First-principles data

At the HSE06+D3 level, C6H4BrNO (P21/c) shows a lattice parameter along the a axis of 15.06 Å, a b lattice parameter of 6.241 Å, a unit-cell parameter c of 6.934 Å, a D_calc of 1.909 g cm⁻³, an average nearest-neighbour interatomic distance of 1.212 Å and a β (conventional cell) of 96.91 deg. When it is measured, a = 15.06 Å (290 K, X-ray diffraction, on the paper's own axes).
According to r2SCAN meta-GGA, La₃FeO₆ (Cmc2₁) has a lattice parameter along the a axis of 9.390 Å, a b lattice parameter of 11.82 Å, a unit-cell parameter c of 5.699 Å, a D_calc of 5.973 g cm⁻³ and an average nearest-neighbour interatomic distance of 2.124 Å.
At the r2SCAN meta-GGA level, Ni₄AgPdSn₈ (C2/m) shows a lattice parameter along the a axis of 17.98 Å, a b lattice parameter of 4.183 Å, a unit-cell parameter c of 7.296 Å, a D_calc of 8.542 g cm⁻³, an average nearest-neighbour interatomic distance of 2.615 Å and a β (conventional cell) of 97.59 deg.
At the r2SCAN meta-GGA level, LaZrAgN (Cmcm) (-2% (100) biaxial strain) shows a lattice parameter along the a axis of 3.576 Å, a b lattice parameter of 19.26 Å, a unit-cell parameter c of 4.461 Å, a D_calc of 7.611 g cm⁻³, an average nearest-neighbour interatomic distance of 2.484 Å and a smallest first-neighbour distance of zirconium of 2.237 Å.
According to r²SCAN+D3(BJ), WMo₃S₆Se₂ (Imm2) (at 0.5 gigapascals) has a lattice parameter along the a axis of 3.199 Å, a b lattice parameter of 24.88 Å, a unit-cell parameter c of 5.535 Å, a D_calc of 6.197 g cm⁻³, an average nearest-neighbour interatomic distance of 2.419 Å and a smallest first-neighbour distance of selenium of 2.516 Å.
According to GGA-PBEsol, NpAsTe (P4/nmm) has a lattice parameter along the a axis of 4.055 Å, a unit-cell parameter c of 8.694 Å, a D_calc of 10.21 g cm⁻³ and an average nearest-neighbour interatomic distance of 2.965 Å. Measurements on it find a = 4.23, c = 8.982 Å (ZrSiS type).
At the r2SCAN meta-GGA level, SrIr₂P₂ (I4/mmm) (+1.5% uniaxial strain parallel to [110]) shows a lattice parameter along the a axis of 3.970 Å, a unit-cell parameter c of 11.95 Å, a D_calc of 9.422 g cm⁻³, an average nearest-neighbour interatomic distance of 2.544 Å, a smallest first-neighbour distance of strontium of 3.262 Å and a largest Sr–ligand distance in the first coordination shell of 3.586 Å.
At the GGA-PBEsol level, L12 CrPd3 (Pm-3m) shows a lattice parameter along the a axis of 3.845 Å, a D_calc of 10.85 g cm⁻³ and an average nearest-neighbour interatomic distance of 2.719 Å.
According to GGA-PBEsol, K₂VBr₆ (Fm3̄m) (ferromagnetic) has a lattice parameter along the a axis of 10.15 Å, a D_calc of 3.860 g cm⁻³ and an average nearest-neighbour interatomic distance of 2.715 Å.
At the GGA-PBEsol level, EuOF (R-3m) shows a lattice parameter along the a axis of 3.872 Å, a unit-cell parameter c of 19.18 Å, a D_calc of 7.481 g cm⁻³ and an average nearest-neighbour interatomic distance of 2.345 Å. As measured, it has a = 3.884, c = 19.344 Å (rhombohedral). As measured, EuOF (phase not stated) has a density of 7.37 g/cm³.
According to r2SCAN meta-GGA, Cd₃In₂Al (Cmmm) (-1.2% (001) biaxial strain) has a lattice parameter along the a axis of 5.175 Å, a b lattice parameter of 17.34 Å, a unit-cell parameter c of 3.079 Å, a D_calc of 7.140 g cm⁻³, an average nearest-neighbour interatomic distance of 2.956 Å and a smallest first-neighbour distance of indium of 3.079 Å.
At the r2SCAN meta-GGA level, Ca2MnO3 (Immm) (+1.2% uniaxial strain along [010]) shows a lattice parameter along the a axis of 3.290 Å, a b lattice parameter of 4.775 Å, a unit-cell parameter c of 9.848 Å, a D_calc of 3.930 g cm⁻³, an average nearest-neighbour interatomic distance of 2.285 Å and a smallest first-neighbour distance of oxygen of 2.256 Å.
According to HSE06 hybrid DFT, PbHg₄Te₅ (I4̄m2) has a lattice parameter along the a axis of 4.700 Å, a unit-cell parameter c of 34.16 Å, a D_calc of 7.252 g cm⁻³ and an average nearest-neighbour interatomic distance of 2.880 Å.
At the r2SCAN meta-GGA level, Ti₄NbMo₃Fe₄ (P2/m) (at 8 gigapascals) shows a lattice parameter along the a axis of 5.079 Å, a b lattice parameter of 5.075 Å, a unit-cell parameter c of 6.553 Å, a D_calc of 7.822 g cm⁻³, an average nearest-neighbour interatomic distance of 2.518 Å and a smallest first-neighbour distance of iron of 2.412 Å.
According to r2SCAN meta-GGA, TiMo₄ (C2/m) has a lattice parameter along the a axis of 12.89 Å, a b lattice parameter of 4.427 Å, a unit-cell parameter c of 2.776 Å, a D_calc of 9.143 g cm⁻³, an average nearest-neighbour interatomic distance of 2.694 Å and a β (conventional cell) of 98.02 deg.
At the r2SCAN meta-GGA level, Nb₂Co₂In (P4/mbm) shows a lattice parameter along the a axis of 7.026 Å, a unit-cell parameter c of 3.071 Å, a D_calc of 9.169 g cm⁻³, an average nearest-neighbour interatomic distance of 2.579 Å, a smallest first-neighbour distance of niobium of 2.554 Å and a largest Nb–ligand distance in the first coordination shell of 2.594 Å.
At the r²SCAN+rVV10 level, FeC₄O₄ (Ibam) (-2% uniaxial strain parallel to [100]) shows a lattice parameter along the a axis of 6.482 Å, a b lattice parameter of 13.68 Å, a unit-cell parameter c of 5.431 Å, a D_calc of 2.316 g cm⁻³, an average nearest-neighbour interatomic distance of 1.222 Å and a smallest first-neighbour distance of oxygen of 1.151 Å.
According to r2SCAN meta-GGA, Zr₂HfCu₃ (P4/mmm) (remark: doubtful: the cells may be in different spin or electronic states, so their differences needn't come from the stated change) has a lattice parameter along the a axis of 3.249 Å, a unit-cell parameter c of 9.697 Å and an average distance from the Hf site to its 8 nearest neighbors of 2.736 Å.
At the r2SCAN meta-GGA level, Ti₂Se₃ (P2₁/m) shows a lattice parameter along the a axis of 6.497 Å, a b lattice parameter of 3.610 Å, a unit-cell parameter c of 9.087 Å, a D_calc of 5.352 g cm⁻³, an average nearest-neighbour interatomic distance of 2.538 Å and a β (conventional cell) of 104.4 deg.
According to HSE06 hybrid DFT, C₄H₁₂I₄N₂ (P1̄) has a lattice parameter along the a axis of 6.507 Å, a b lattice parameter of 7.690 Å, a unit-cell parameter c of 8.554 Å, a D_calc of 2.783 g cm⁻³, an average nearest-neighbour interatomic distance of 1.362 Å and a smallest first-neighbour distance of carbon of 1.089 Å. Measurements on it find a = 6.515, b = 7.495, c = 8.13 Å (single crystal, 295 K, single-crystal X-ray diffraction, on the paper's own axes).
According to r2SCAN meta-GGA, ordered Cd₀.₂₅Hg₀.₇₅S (R3m) (+2.4% uniaxial strain parallel to [112̄0]) has a lattice parameter along the a axis of 4.176 Å, a unit-cell parameter c of 40.77 Å, a D_calc of 6.694 g cm⁻³, an average nearest-neighbour interatomic distance of 2.567 Å, a smallest first-neighbour distance of sulfur of 2.554 Å and a largest S–ligand distance in the first coordination shell of 2.579 Å.
At the HSE06+D3 level, MoF6 (P-31m) (at 1.5 GPa) shows a lattice parameter along the a axis of 4.885 Å, a unit-cell parameter c of 4.599 Å, a D_calc of 3.668 g cm⁻³, an average nearest-neighbour interatomic distance of 1.820 Å, a smallest first-neighbour distance of molybdenum of 1.820 Å and a largest Mo–ligand distance in the first coordination shell of 1.820 Å. When MoF6 (orthorhombic, Pnma) at ambient pressure is measured, the density is 3.27 g/cm³ (237 K).
According to GGA-PBEsol, Ru2Ir3Co (Amm2) (+2% uniaxial strain along [100]) has a lattice parameter along the a axis of 4.343 Å, a b lattice parameter of 2.682 Å, a unit-cell parameter c of 13.81 Å, a D_calc of 17.30 g cm⁻³, an average nearest-neighbour interatomic distance of 2.615 Å and a smallest first-neighbour distance of iridium of 2.579 Å.
At the r²SCAN+D3(BJ) level, C₄Cl₃CoO₄Ge (R3) shows a lattice parameter along the a axis of 9.833 Å, a unit-cell parameter c of 8.884 Å, a D_calc of 2.343 g cm⁻³, an average nearest-neighbour interatomic distance of 1.501 Å, a smallest first-neighbour distance of chlorine of 2.160 Å and a largest Cl–ligand distance in the first coordination shell of 2.160 Å.
According to r2SCAN meta-GGA, AcAgTeO6 (P312) has a lattice parameter along the a axis of 5.435 Å, a unit-cell parameter c of 5.287 Å, a D_calc of 6.857 g cm⁻³ and an average nearest-neighbour interatomic distance of 2.022 Å.
At the HSE06+D3 level, CS₂ (Cmce) (+3% (010) biaxial strain) shows a lattice parameter along the a axis of 6.848 Å, a b lattice parameter of 5.408 Å, a unit-cell parameter c of 9.840 Å, a D_calc of 1.388 g cm⁻³, an average nearest-neighbour interatomic distance of 1.543 Å and a smallest first-neighbour distance of carbon of 1.543 Å. When CS2 (Cmce) is measured, a = 6.344, b = 5.524, c = 8.997 Å (single crystal, 143 K, single-crystal X-ray diffraction, on the paper's own axes). When unstrained CS2 (Cmce) is measured, the density is 1.554 g/cm³.
At the r2SCAN meta-GGA level, ordered Mg₀.₅Zn₀.₅O (Cm) (-0.8% (001) biaxial strain) shows a lattice parameter along the a axis of 11.65 Å, a b lattice parameter of 3.238 Å, a unit-cell parameter c of 7.675 Å, a D_calc of 4.305 g cm⁻³, an average nearest-neighbour interatomic distance of 1.961 Å and a smallest first-neighbour distance of zinc of 1.963 Å.
According to GGA-PBEsol, SnGe6S2Se5 (C2/m) has a lattice parameter along the a axis of 12.98 Å, a b lattice parameter of 3.924 Å, a unit-cell parameter c of 11.86 Å, a D_calc of 5.600 g cm⁻³, an average nearest-neighbour interatomic distance of 2.688 Å and a β (conventional cell) of 95.32 deg.
At the HSE06 hybrid DFT level, BiNbO₄ (Cmc2₁) (-1.5% (001) biaxial strain) shows a lattice parameter along the a axis of 3.834 Å, a b lattice parameter of 14.92 Å, a unit-cell parameter c of 5.734 Å, a D_calc of 7.408 g cm⁻³, an average nearest-neighbour interatomic distance of 1.994 Å and a smallest first-neighbour distance of oxygen of 1.827 Å. As measured, unstrained BiNbO4 (phase not stated) has a density of 7.297 g/cm³ (from XRD lattice parameters).
At the r2SCAN meta-GGA level, YScNb₃C₄ (Cm) (-2.4% (001) biaxial strain) shows a lattice parameter along the a axis of 10.41 Å, a b lattice parameter of 3.132 Å, a unit-cell parameter c of 8.156 Å, a D_calc of 6.479 g cm⁻³, an average nearest-neighbour interatomic distance of 2.183 Å and a smallest first-neighbour distance of scandium of 2.212 Å.
According to GGA-PBEsol, BaSrCoVO6 (F-43m) has a lattice parameter along the a axis of 7.641 Å, a D_calc of 6.415 g cm⁻³ and an average nearest-neighbour interatomic distance of 2.060 Å.
According to r²SCAN+rVV10, SnPSe (Pnna) (-1% (001) biaxial strain) has a lattice parameter along the a axis of 5.258 Å, a b lattice parameter of 10.50 Å, a unit-cell parameter c of 11.95 Å, a D_calc of 4.606 g cm⁻³, an average nearest-neighbour interatomic distance of 2.420 Å and a smallest first-neighbour distance of tin of 2.529 Å.